{"compound": "CsO4Ru", "space_group": "Pnma", "method": "r2SCAN", "mean atomic volume [Å^3/atom]": 20.4}
{"compound": "CaCoO2", "space_group": "P-421m", "method": "r2SCAN+U", "mean atomic volume [Å^3/atom]": 12.7}
{"compound": "Rb2MgNiCl6", "space_group": "P-3m1", "method": "r2SCAN+rVV10", "mean atomic volume [Å^3/atom]": 24.8}
{"compound": "CrO4Sb", "space_group": "P21/c", "method": "r2SCAN+U", "mean atomic volume [Å^3/atom]": 10.9}
{"compound": "HfSSe", "space_group": "R3m", "method": "PBE", "mean atomic volume [Å^3/atom]": 28.5}
{"compound": "Mn11O24Si", "space_group": "Pmmm", "method": "r2SCAN+U", "mean atomic volume [Å^3/atom]": 9.1}
{"compound": "CoF6MnNi", "space_group": "P312", "method": "r2SCAN+U", "mean atomic volume [Å^3/atom]": 11.6}
{"compound": "CoIrMnSi", "space_group": "P21/m", "method": "r2SCAN", "mean atomic volume [Å^3/atom]": 12.4}
{"compound": "P4S3I2", "space_group": "Cm", "measured": "P4S3I2 (P-1): volume 28.89 Å³/atom (180 K, diffraction)", "method": "r2SCAN+D4", "mean atomic volume [Å^3/atom]": 30.2}
{"compound": "ClN13O43Zn7", "space_group": "P3", "method": "r2SCAN+rVV10", "mean atomic volume [Å^3/atom]": 11.0}
{"compound": "BrF5RbRu", "space_group": "Amm2", "method": "r2SCAN+rVV10", "mean atomic volume [Å^3/atom]": 19.7}
{"compound": "AgCrTe2", "space_group": "R3m", "method": "r2SCAN", "mean atomic volume [Å^3/atom]": 26.3}
{"compound": "KScO2", "space_group": "Fd-3m", "method": "r2SCAN", "mean atomic volume [Å^3/atom]": 13.4}
{"compound": "GdSb3Th2", "space_group": "P63/mmc", "method": "r2SCAN+rVV10", "mean atomic volume [Å^3/atom]": 31.8}
{"compound": "CuAu7", "space_group": "Im-3m", "method": "r2SCAN", "mean atomic volume [Å^3/atom]": 17.0}
{"compound": "Ruddlesden–Popper Co3La4O10", "space_group": "I4/mmm", "method": "PBE", "mean atomic volume [Å^3/atom]": 12.1}